Computed values

Within HSE06, CuO [C2/c] is found to have a largest atomic moment of 0.72 μB, a magnetisation of 0.00 T and a lead of parallel spins over the best other order of -43 meV per magnetic atom. When CuO (monoclinic tenorite, AF1 collinear AFM phase, C2/c) is measured, the ordered moment is 0.68 μB (for Cu, neutron diffraction). Within PBEsol, RuNbO4 [I41md] (remark: the magnetic order is undecided) is found to have a net moment of 0.11 μB/atom. Within r2SCAN, TaMoCo4Zn2 [P4/mmm] is found to have a net moment of 0.00 μB/atom. A (010) slab of BaB$_{5}$O$_{4}$ [Pmn2$_{1}$] was studied in r2SCAN, where its surface energy equals 1.38 J/m2. Within r2SCAN+rVV10, MnNb$_{3}$S$_{6}$ [P3m1] is found to have a theoretical band gap of 0.00 eV. Experiment gives MnNb3S6 (P6322) a band gap of 0 eV (metallic, no gap). WCoBe [Cmcm] was studied in r2SCAN, where its largest atomic moment equals 1.58 μB, its magnetisation equals 0.62 T, its size of the spin polarisation at Fermi level equals 38 % and its lead of parallel spins over the best other order equals 29 meV per magnetic atom. Within r2SCAN+rVV10, GaP$_{3}$N$_{6}$ [Fdd2] is found to have a density of 3.80 g/cm³, an energy above competing phases of -39 meV/atom and a cohesive energy of 4.80 eV/atom. A (011) slab of monoclinic molybdenum(IV) oxide [P2$_{1}$/c] was studied in r2SCAN, where its work function equals 5.32 eV. In experiments on MoO2 (P21/c), the work function is 5.9 eV (photoemission spectroscopy). Within r2SCAN, CoNi [R$\bar{3}$m] is found to have an energy of formation of 0.01 eV/atom. CuZn$_{2}$FeO$_{4}$ [P$\bar{3}$m1] was studied in HSE06, where its net moment equals 0.00 μB/atom. Within r2SCAN, BaSrCrRuO6 [P63mc] is found to have a density of 6.11 g/cm³, an energy above competing phases of 31 meV/atom and a cohesive energy of 5.46 eV/atom. Within PBEsol, MgNi$_{6}$Ga [P4/mmm] is found to have a bulk modulus of 177 GPa. FeGaGe2 [I4/mmm] was studied in r2SCAN, where its largest atomic moment equals 2.24 μB, its magnetisation equals 0.00 T, its size of the spin polarisation at Fermi level equals 0.00 % and its lead of parallel spins over the best other order equals -103 meV per magnetic atom. YNiSn [Pnma] was studied in r2SCAN, where its energy of formation equals -0.71 eV/atom. Within r2SCAN, ZnGa$_{2}$SnO$_{6}$ [P6$_{3}$mc] (ISPIN = 1) is found to have an energy of formation of -1.91 eV/atom. Within HSE06+D3, N$_{2}$S$_{3}$Cl [Pbca] is found to have a theoretical least direct gap of 1.94 eV, a density of 2.37 g/cm³ and an energy above competing phases of 419 meV/atom. AgCuSb2Te2S2 [Cmc21] was studied in vdW-DF3-opt2, where its net moment equals 0.00 μB/atom. Within r2SCAN+rVV10, Y2CoSe2F4 [P3m1] is found to have a volume of 15.7 Å³/atom. Within r2SCAN, MoCo [Cmme] (remark: the magnetic order is undecided) is found to have a largest atomic moment of 2.02 μB, a magnetisation of 0.83 T, a size of the spin polarisation at Fermi level of 39 % and a lead of parallel spins over the best other order of 2 meV per magnetic atom. CaCr$_{6}$Sn [Pmma] was studied in r2SCAN, where its largest atomic moment equals 3.00 μB, its magnetisation equals 0.00 T and its size of the spin polarisation at Fermi level equals 0.00 %. Fe$_{2}$PdS$_{4}$ [I4/m] was studied in r2SCAN+rVV10, where its volume equals 20.9 Å³/atom. V9InSn2 [P42/mmc] was studied in r2SCAN, where its bulk modulus equals 114 GPa. Mn$_{2}$Au$_{3}$Si [P2$_{1}$/m] was studied in r2SCAN, where its largest atomic moment equals 4.30 μB, its magnetisation equals 0.00 T, its size of the spin polarisation at Fermi level equals 0.00 % and its lead of parallel spins over the best other order equals -94.2 meV per magnetic atom. Mn$_{3}$Ni$_{24}$Ge$_{4}$Sb [Pm$\bar{3}$m] was studied in r2SCAN, where its shear modulus equals 91 GPa and its Young's modulus equals 237 GPa.